Simulation summary

Within MACE-MPA-0 (machine-learned potential), MnNi₆O₈ (R3̄m) is found to have a volume of 10.1 Å³ per atom. Experimentally, MnNi6O8 (Fm-3m) has a volume of 9.60 Å³/atom (diffraction).
Cu2FeGeS4 (I-42m) was studied in SevenNet-0 (machine-learned potential), where its volume equals 18.7 Å³ per atom. Experiment gives it a volume of 18.63 Å³/atom (diffraction).
rock-salt InN (Fm-3m) was studied in GFN1-xTB (tight binding), where its volume equals 14.3 Å³ per atom. As measured, InN (P63mc) has a volume of 15.39 Å³/atom (diffraction).
Within rev-vdW-DF2, ω-Zr (P6/mmm) is found to have a volume of 23.0 Å³ per atom. Experimentally, Zr (Im-3m) has a volume of 23.72 Å³/atom (diffraction).
GaInS₂ (P6̄m2) was studied in optB88-vdW, where its volume equals 24.6 Å³ per atom.
Within MACE-MPA-0 (machine-learned potential), Fe₃NV (P4/mmm) (-1% biaxial strain in the (110) plane) is found to have a volume of 10.8 Å³ per atom.
NbW3S8 (P-6m2) was studied in rev-vdW-DF2, where its volume equals 18.2 Å³ per atom.
Within DFT (PBE), Co₂SbY₅ (I4/mcm) is found to have a volume of 24.3 Å³ per atom.
Ge₅N₈Sn (Pm) (+1% biaxial strain in the (100) plane) was studied in DFT (r2SCAN), where its volume equals 13.1 Å³ per atom.
Within DFT (PBEsol), C₂GeTi₃ MAX phase is found to have a volume of 12.0 Å³ per atom.
C₂In₂Mn₃Ru₃ (Pmmm) was studied in MACE-MPA-0 (machine-learned potential) (remark: not the ground state), where its volume equals 13.3 Å³ per atom.
Within DFT (PBEsol), AsLi₂NbO₆ (R3) (+3% uniaxial strain along [0001]) is found to have a volume of 10.6 Å³ per atom.
Within LAK, C₂SiZr (P3m1) is found to have a volume of 13.6 Å³ per atom.
BrClCu₂ (P3m1) was studied in DFT (r2SCAN), where its volume equals 21.1 Å³ per atom.
HfSiO4 (Cmmm) was studied in DFT (PBE), where its volume equals 10.3 Å³ per atom. As measured, HfSiO4 (I41/amd) has a volume of 10.73 Å³/atom (diffraction).
Pb₂SSe (R3̄m) was studied in revPBE, where its volume equals 29.6 Å³ per atom.
AlBN₂ (P3m1) was studied in PET-MAD-S 1.6 (machine-learned potential), where its volume equals 8.2 Å³ per atom.
Within AM05, AlLa₂O₆Y (P3m1) is found to have a volume of 13.6 Å³ per atom.
Within rev-vdW-DF2, InBSb2 (Pmma) is found to have a volume of 26.5 Å³ per atom.
C₄Nb₃Ru₂Ta₃ (P3̄m1) (+2% uniaxial strain along [1-100]) was studied in MACE-MPA-0 (machine-learned potential), where its volume equals 13.3 Å³ per atom.
Mn3Pd (Pmm2) was studied in DFT (LDA), where its volume equals 11.1 Å³ per atom.
Within DFT (PBEsol), antiperovskite CCo₃Mg is found to have a volume of 10.4 Å³ per atom.
Within PBE+D3(BJ), S₈TaW₃ (Cm) (-2% biaxial strain in the (100) plane) is found to have a volume of 17.0 Å³ per atom.
Within DFT (PBE), D023 Al₃Hf (I4/mmm) (+2.25% biaxial strain in the (100) plane) is found to have a volume of 17.8 Å³ per atom.
Within rigid-ion Morse (force field), cubic SrTiO3 (Pm-3m) (+2.4% biaxial strain in the (110) plane) is found to have a volume of 12.5 Å³ per atom. Experimentally, unstrained SrTiO3 (Pm-3m) has a volume of 11.85 Å³/atom (diffraction).
Within DFT (PBE), L12 MnNi₃ is found to have a volume of 11.3 Å³ per atom. Experiment gives it a volume of 11.60 Å³/atom (diffraction).
Al₂EuGaMn (Pnma) was studied in PBE+U, where its volume equals 19.8 Å³ per atom.
CoSn₂ (I4/mcm) (+3% biaxial strain in the (001) plane) was studied in DFT (PBEsol), where its volume equals 18.5 Å³ per atom. Experiment gives unstrained CoSn2 (I4/mcm) a volume of 18.42 Å³/atom (diffraction).
Within DFT (PBEsol), NaSbO2 (P4mm) (+2% biaxial strain in the (110) plane) (remark: doubtful) is found to have a volume of 15.4 Å³ per atom.
Within SevenNet-0 (machine-learned potential), NiAl2 (P-3m1) is found to have a volume of 13.8 Å³ per atom.
CoNiSnSi (P4mm) (-0.5% biaxial strain in the (001) plane) was studied in DFT (PBE), where its volume equals 14.4 Å³ per atom.
Al₄As₃N (R3m) was studied in DFT (PBEsol), where its volume equals 19.8 Å³ per atom.